{"compound": "Zn7S4Se3", "space_group": "R3m", "method": "optB88-vdW", "electron band mass [mₑ]": 0.13}
{"compound": "GaAlBi2", "space_group": "No. 115", "system": "uniaxial [001] strain of +2%, laterally clamped", "method": "RPBE", "computed band gap [eV]": 0.00}
{"compound": "LiGaSiO4", "space_group": "No. 12", "system": "at 4 GPa", "method": "GGA-PBEsol", "m_h* (harmonic average over directions) [mₑ]": 1.589}
{"compound": "BeCdZnTe3", "space_group": "P3m1", "method": "RPBE+D3", "m_h* (harmonic average over directions) [mₑ]": 0.274}
{"compound": "Na2VF6", "space_group": "C2/m", "method": "GGA-PBE", "D_calc [g/cm³]": 2.701, "average nearest-neighbor distance [Å]": 1.948, "a-axis lattice constant [Å]": 10.85, "b [Å]": 5.295, "c-axis lattice parameter [Å]": 4.801, "∠(a, c) of the conventional cell [°]": 109.9}
{"compound": "CdSiSeTe2", "system": "free-standing 2D crystal, +1% in-plane uniaxial strain perpendicular to the shortest lattice vector, other dimensions fixed", "method": "GGA-PBEsol", "remark": "doubtful", "D(E) averaged from about 0.2 eV below to about 0.2 eV above E_F [states/eV per atom]": 0.365}
{"compound": "Cd8S4Se3Te", "space_group": "No. 6", "system": "-1% strain applied along the [001] axis", "method": "GGA-PBE", "computed band gap [eV]": 0.21}
{"compound": "ScNbN2O", "space_group": "Cmmm", "system": "-1% uniaxial strain along [010]", "method": "GGA-PBE", "a-axis lattice constant [Å]": 5.530, "b [Å]": 10.53, "c-axis lattice parameter [Å]": 5.655, "D_calc [g/cm³]": 3.669, "average nearest-neighbor distance [Å]": 1.953, "shortest Sc–X distance (X in the first shell) [Å]": 1.868}
{"compound": "W2MoS6", "system": "free-standing 2D crystal, +2.4% in-plane uniaxial strain perpendicular to the shortest lattice vector, other dimensions fixed", "method": "GGA-PBE", "ionization potential (IP) [eV]": 5.56}
{"compound": "NiAg3Al3", "space_group": "No. 8", "method": "GGA-PBE", "mean atomic volume [Å³ per atom]": 15.6}
{"compound": "Cu2O", "space_group": "Pn-3m", "method": "PBE+D3(BJ)", "Hill-averaged Poisson ratio": 0.479, "polycrystalline longitudinal elastic wave velocity v_l [km s⁻¹]": 4.600, "aggregate shear-wave velocity V_S [km s⁻¹]": 0.920, "elastic-constant Debye temperature T_D [K]": 133.2, "observed": "Poisson's ratio 0.453 (Cu2O type, 293 K, Hill average from single-crystal elastic constants, ultrasonic pulse), longitudinal speed of sound 4.5 km/s (single crystal), Debye temperature 185 K (cuprite, low-temperature limit)"}
{"compound": "YGaAlN3", "space_group": "Cm", "method": "revPBE", "electron band mass [mₑ]": 0.64}
{"compound": "ScAlTe3", "space_group": "No. 156", "method": "PBE+D3(BJ)", "remark": "doubtful: the gap is so narrow that the bands may be inverted", "electron band mass [mₑ]": 0.52}
{"compound": "TiVW2N2", "space_group": "No. 5", "method": "GGA-PBE", "mean atomic volume [Å³ per atom]": 11.7}
{"compound": "LiSbWO6", "space_group": "Imma", "method": "r²SCAN", "ΔH_f [eV/atom]": -1.95}
{"compound": "H2SiMoO6", "space_group": "No. 148", "method": "SevenNet-l3i5 (machine-learned potential)", "remark": "without LO-TO splitting", "highest optical phonon frequency at Γ [1/cm]": 1358}
{"compound": "Ba2TiZrO6", "space_group": "No. 123", "method": "GGA-PBEsol", "computed band gap [eV]": 2.18, "observed": "Ba2TiZrO6 (alloy, Pm-3m): band gap 3.3 eV (diffuse reflectance)"}
{"compound": "Ti3Pb", "space_group": "P63/mmc", "system": "+3.6% biaxial strain in the (0001) plane, other dimensions held", "method": "r²SCAN", "average nearest-neighbor distance [Å]": 2.967, "shortest Ti–X distance (X in the first shell) [Å]": 2.945, "distance from Ti to its farthest first-shell neighbor [Å]": 3.216}
{"compound": "δ-Pd2Al3", "space_group": "No. 164", "system": "-3% (11-20) biaxial strain", "method": "GGA-PBEsol", "a-axis lattice constant [Å]": 4.132, "c-axis lattice parameter [Å]": 5.009, "D_calc [g/cm³]": 6.418, "average nearest-neighbor distance [Å]": 2.458, "shortest Pd–X distance (X in the first shell) [Å]": 2.453, "distance from Pd to its farthest first-shell neighbor [Å]": 2.902, "observed": "unstrained Pd2Al3 (P-3m1): a = 4.21, c = 5.15 Å, density 6.132 g/cm³ (X-ray)"}
{"compound": "HfTiS4", "space_group": "No. 164", "system": "+2% (0001) biaxial strain", "method": "LDA", "E_strained − E_unstrained [meV atom⁻¹]": 8.519, "avg. in-plane stress (+ = tension) [GPa]": 3.486}
{"compound": "Y3Sc2BN6", "space_group": "No. 8", "method": "GGA-PBEsol", "mean atomic volume [Å³ per atom]": 12.7}
{"compound": "ZrZn3", "space_group": "Pm-3m", "method": "GGA-PBE", "D_calc [g/cm³]": 7.061, "average nearest-neighbor distance [Å]": 2.880, "a-axis lattice constant [Å]": 4.073, "⟨d_NN⟩ (Zn site, 12-fold coordination) [Å]": 2.880}
{"compound": "CsCl-type CoSi", "space_group": "Pm-3m", "method": "GGA-PBE", "ΔH_f [eV/atom]": -0.41, "observed": "CoSi (FeSi type, P213): formation enthalpy -24 kcal/mol"}
{"compound": "InAsOF5", "space_group": "C2/m", "method": "SevenNet-0 (machine-learned potential)", "lowest zone-center optical phonon frequency (negative if imaginary) [1/cm]": 26.41}
{"compound": "TiNbN2", "space_group": "C2/m", "method": "rSCAN", "mean atomic volume [Å³ per atom]": 10.2}
{"compound": "InGaPAs", "space_group": "P-4m2", "system": "-3.6% biaxial strain in the (110) plane", "method": "GGA-PBE", "lowest zone-center optical phonon frequency (negative if imaginary) [1/cm]": 49.13}
{"compound": "RuCo3Si4", "space_group": "No. 146", "system": "+1% (0001) biaxial strain", "method": "GGA-PBEsol", "computed band gap [eV]": 0.00}
{"compound": "Co3PdGe4", "space_group": "No. 6", "method": "GGA-PBE", "mean atomic volume [Å³ per atom]": 14.2}
{"compound": "AgAl7", "space_group": "C2/m", "system": "at 3 GPa", "method": "GGA-PBEsol", "D(E) averaged from about 0.2 eV below to about 0.2 eV above E_F [states/eV per atom]": 0.370}
{"compound": "Au2InGaO4", "space_group": "C2/m", "method": "r²SCAN", "computed band gap [eV]": 0.18}
{"compound": "V2ZrTi2N5", "space_group": "No. 8", "method": "PET-OMat-S (machine-learned potential)", "lowest zone-center optical phonon frequency (negative if imaginary) [1/cm]": 76.23}
{"compound": "IrCoCuAl", "space_group": "No. 216", "method": "r²SCAN", "D(E) averaged from about 0.2 eV below to about 0.2 eV above E_F [states/eV per atom]": 0.673, "average Fermi velocity [10⁵ m/s]": 3.816, "near-E_F spin polarization [%]": -61.75, "maximum local spin moment [Bohr magnetons]": 1.450}